formula & space group & case & method & remark & result & measured \\
\hline
BN & - & sheet, +1.6% biaxial strain in its plane & r2SCAN & - & ionization energy 6.10 eV & - \\
Pb4GeSn3 & Cm & - & PBEsol & - & density 7.183 g/cm³; mean distance to the nearest neighbour 2.799 Å; lattice constant a 15.56 Å; lattice constant b 4.642 Å; lattice constant c 8.162 Å; β of the conventional cell 99.51 ° & - \\
rock-salt gallium(III) arsenide & Fm$\bar{3}$m, cubic & - & PW91 & - & bulk modulus 73 GPa & GaAs (zincblende, F-43m): bulk modulus 74.8 GPa \\
RbScV$_{2}$O$_{7}$ & P2/c, monoclinic & - & PBE+U & - & lattice constant a 8.526 Å; lattice constant b 5.152 Å; lattice constant c 7.106 Å; β of the conventional cell 101.1 ° & - \\
Ag$_{3}$Sn & Pm$\bar{3}$m, cubic & - & optB88-vdW & without LO-TO splitting & highest zone-center phonon 147 cm⁻¹ & - \\
Mn$_{2}$AsP$_{2}$ & P6$_{3}$/mmc, hexagonal & - & LDA & - & density of states within about 0.2 eV of the Fermi level 0.729 states/eV per atom & - \\
silicon dioxide & P6$_{4}$22, hexagonal & +0.8% equibiaxial strain in (0001) & PBE+D3 & - & calculated band gap 5.63 eV & unstrained SiO2 (quartz, P3121): band gap 9.0 eV (approximate) \\
hexagonal InGaO$_{3}$ & P6$_{3}$/mmc, hexagonal & +0.5% [0001] uniaxial strain & HSE06@PBE & - & calculated band gap 3.12 eV & unstrained InGaO3 (β-Ga2O3 type, C2/m): band gap 3.3 eV (approximate) \\
Ge2Si & C2/m & -0.5% biaxial strain in the (001) plane & Tersoff (force field) & - & volume 21.6 Å³ per atom & - \\
VO$_{4}$ & C2/c, monoclinic & - & r2SCAN & - & calculated smallest direct gap 1.556 eV & - \\
Pb$_{2}$SnS$_{2}$Se & Imm2, orthorhombic & -1.5% equibiaxial strain in (001) & LDA & - & energy relative to the unstrained cell 4.267 meV/atom; mean in-plane stress, positive in tension -1.888 GPa & - \\
hcp cobalt metal & - & P = 20 GPa & AM05 & - & volume 9.6 Å³ per atom & Co (P63/mmc) at ambient pressure: volume 11.08 Å³/atom (diffraction) \\
VNbO$_{4}$ & P2$_{1}$, monoclinic & - & PBEsol & - & formation energy -2.56 eV per atom & - \\
Al4Te2SeS & P3m1 & on the lattice of Ga4Te2SeS & PBE+D3 & - & calculated band gap 0.68 eV & - \\
AlPS4 & I222 & +0.8% biaxial strain in the (001) plane & LDA & - & lowest optical phonon at the zone centre (negative if imaginary) 72.95 cm⁻¹ & - \\
gallium(III) nitride & P$\bar{6}$m2, hexagonal & - & PBE & - & volume 10.3 Å³ per atom & GaN (P63mc): volume 11.52 Å³/atom (diffraction) \\
NiS & Fm-3m & - & revPBE & - & volume 13.4 Å³ per atom & NiS (R3m): volume 14.02 Å³/atom (diffraction) \\
Ba$_{2}$IrO$_{4}$ & I4/mmm, tetragonal & +3% [100] uniaxial strain & LDA & - & density of states within about 0.2 eV of the Fermi level 0.492 states/eV per atom; energy relative to the unstrained cell 6.614 meV/atom; uniaxial stress, positive in tension 4.681 GPa & - \\
PbHgSeTe & R3m & - & LDA & without LO-TO splitting & highest zone-center phonon 136 cm⁻¹ & - \\
dicobalt boride & I4/mcm, tetragonal & +3% equibiaxial strain in (001) & PBE & - & volume 8.9 Å³ per atom & unstrained Co2B (I4/mcm): volume 8.85 Å³/atom (diffraction) \\
ZrCo$_{4}$Ga$_{4}$Al$_{4}$ & I4/mmm, tetragonal & - & PBE & - & largest spin moment on one atom 0.000 μB & - \\
half-Heusler ScPdSb & F$\bar{4}$3m, cubic & - & rev-vdW-DF2 & - & volume 21.2 Å³ per atom & - \\
GaAlB$_{2}$N$_{4}$ & P3m1, trigonal & P = 2 GPa & rev-vdW-DF2 & - & change in volume -4.912 % & - \\
AgInSn & Cm, monoclinic & - & PET-OMat-S (machine-learned potential) & - & volume 25.6 Å³ per atom & - \\
ordered GeSe$_{0.5}$Te$_{0.5}$ & R$\bar{3}$m, rhombohedral & - & PBEsol & doubtful: the gap is so narrow that the bands may be crossed or inverted & calculated band gap 0.11 eV & - \\
LaAuSb$_{2}$ & P4/nmm, tetragonal & - & PBEsol & - & formation energy -0.81 eV per atom & - \\
cubic Laves phase HfW$_{2}$ & - & - & r2SCAN & without LO-TO splitting & highest zone-center phonon 267 cm⁻¹ & - \\
TaNbS5 & I4mm & - & RPBE & - & calculated band gap 0.00 eV & - \\
PtCoNi$_{2}$B$_{2}$ & Fmm2, orthorhombic & - & rVV10 & - & volume 9.9 Å³ per atom & - \\
ordered Mg$_{0.4}$Zn$_{0.6}$O & Imm2, orthorhombic & -1.5% equibiaxial strain in (010) & r2SCAN & - & longest distance from Mg to its first shell of neighbours 1.963 Å; strain normal to the (010) plane 1.438 % & - \\
SrAl2ZrO6 & I-42m & at 5 GPa & GLLB-SC & - & calculated smallest direct gap 5.516 eV & - \\
RbLaGe$_{2}$O$_{6}$ & P4/mmm, tetragonal & constrained to the RbLaSn$_{2}$O$_{6}$ lattice & PBEsol & - & mean distance to the nearest neighbour 2.195 Å; mean distance from the Ge site to its 6 nearest neighbours 2.057 Å & - \\